Benchmark for CsPO3 (P21/c)

Formation energy
- calculated, r2SCAN0: -2.496 eV/atom
- calculated, r2SCAN+rVV10: -2.499 eV/atom
- calculated, r2SCAN meta-GGA: -2.452 eV/atom
- calculated, HSE06 hybrid DFT: -2.355 eV/atom
- measured: -1241 kJ/mol, or -2.573 eV/atom (formation enthalpy, 298.15 K, National Bureau of Standards evaluation)